Calculated properties

In experiments on CuGaTe2 (I-42d), the formation enthalpy is -168.2 kJ/mol. HSE06+D3 predicts that chalcopyrite CuGaTe2 [I-42d] (no spin) has a formation energy from the elements of -0.34 eV per atom.
r²SCAN predicts that a (311)-oriented surface of ZnNi$_{4}$U [F$\bar{4}$3m, no. 216] has a surface energy per unit area of 1.97 J m⁻².
r2SCAN+rVV10 gives YSc3O6 [Ia-3] a theoretical density of 4.24 g cm⁻³, an energy relative to the most stable decomposition products of 32 meV per atom and an energy of cohesion of 7.29 eV per atom.
r2SCAN+rVV10 gives Ba2Be2P3 [C2/m] an average volume per atom of 22.9 Å³ per atom.
r²SCAN gives Ba2Ta5O9 [P4/mmm] a compression modulus of 207 GPa.
r2SCAN+rVV10 predicts that a (001)-oriented surface of Te$_{17}$Se$_{12}$ [P1, no. 1] (remark: may be polar) has a surface energy per unit area of 0.21 J m⁻².
r²SCAN gives a (102)-oriented surface of Ru$_{3}$Si [P4/mmm, no. 123] a r2SCAN molecular adsorption energy of H$_{2}$O of -0.49 eV.
r²SCAN gives SmOF [R$\bar{3}$m, no. 166] an average volume per atom of 14.2 Å³ per atom.
r²SCAN predicts that Sc36In18CN18 [P3m1] (no spin) has an average volume per atom of 17.0 Å³ per atom.
HSE predicts that Gd$_{4}$CaO$_{7}$ [P$\bar{1}$, no. 2] has an average volume per atom of 15.0 Å³ per atom.
r²SCAN predicts that Ga2MoO6 [P42/mnm] has a computed VBM–CBM gap of 1.01 eV.
r²SCAN predicts that Al$_{7}$AgBa$_{2}$ [P4mm, no. 99] has an average volume per atom of 23.5 Å³ per atom.
HSEsol gives AgInTe2 [I-42d] a total magnetic moment per atom of 0.00 μB/atom.
r²SCAN predicts that AlSe [R3m] has a compression modulus of 22 GPa.
As measured, Mo3Zn2O8 (P63mc) has a volume of 11.03 Å³/atom (293 K, diffraction). HSE gives Mo$_{3}$Zn$_{2}$O$_{8}$ [P6$_{3}$mc, no. 186] an average volume per atom of 10.9 Å³ per atom.
HSE predicts that La$_{3}$SbO$_{7}$ [Cmcm, no. 63] has a computed VBM–CBM gap of 4.62 eV.
r²SCAN predicts that CdY$_{2}$Ge$_{2}$ [P4/mbm, no. 127] has a total magnetic moment per atom of 0.00 μB/atom.
RPA, on RPBE's structures predicts that a (100)-oriented surface of Hf$_{3}$Si$_{2}$ [P4/mbm, no. 127] has an E$_{ads}$^RPA(CO) of -2.80 eV.
r²SCAN predicts that a dilute Y dopant in Nb$_{2}$N$_{3}$ [Pnma, no. 62] has an Y solution enthalpy of -2.91 eV, an enthalpy of solution of Y at saturation of 1.53 eV and a change in crystal volume on incorporating a single yttrium impurity of 6.6 Å^3.
r²SCAN predicts that Sc$_{5}$Si$_{6}$ [Cmmm, no. 65] has a modulus of elasticity in shear of 70 GPa and an E-modulus of 172 GPa.
r²SCAN predicts that a (214)-oriented surface of W$_{3}$Ta$_{5}$ [P4/mmm, no. 123] has a surface energy per unit area of 3.30 J m⁻².
As measured, Ni3B (Pnma) has a volume of 9.48 Å³/atom (293 K, diffraction). r2SCAN+rVV10 predicts that Ni$_{3}$B [Pnma, no. 62] has an average volume per atom of 9.1 Å³ per atom.
GW (G₀W₀@r2SCAN) gives ZnRb$_{2}$GeTe$_{4}$ [I$\bar{4}$2m, no. 121] (start: r²SCAN) a computed VBM–CBM gap of 1.80 eV.
r²SCAN gives a (331)-oriented surface of WNb$_{3}$ [Fm$\bar{3}$m, no. 225] an E$_{vac}$ − E$_{F}$ of 4.17 eV.